First-principles data

compound & symmetry & method & remark & result & experiment \\
\hline
Cs$_2$Ba$_3$P$_4$O$_{14}$ & #19 & r2SCAN0 & - & unit-cell edge length a 8.981 Å; unit-cell parameter b 9.612 Å; length of lattice vector c 18.722 Å & a = 9.017, b = 9.606, c = 18.689 Å (296 K, diffraction, on the paper's own axes) \\
dimorphite (As4S3) & Pnma & vdW-DF3-opt2 & - & unit-cell edge length a 8.979 Å; unit-cell parameter b 7.927 Å; length of lattice vector c 10.142 Å & a = 9.12, b = 7.99, c = 10.1 Å (diffraction, on the paper's own axes) \\
413 MAX phase Ti$_4$AlN$_3$ & - & OFR2 & the same as without the splitting, since it is a metal in OFR2 & top Γ-point phonon frequency ν$_{max}$ with the long-range dipole-dipole (LO-TO) correction 614 cm^-1 & - \\
potassium chromate & #62 & revTPSS & without LO-TO splitting & highest-frequency Γ mode without LO–TO splitting 942 cm^-1 & - \\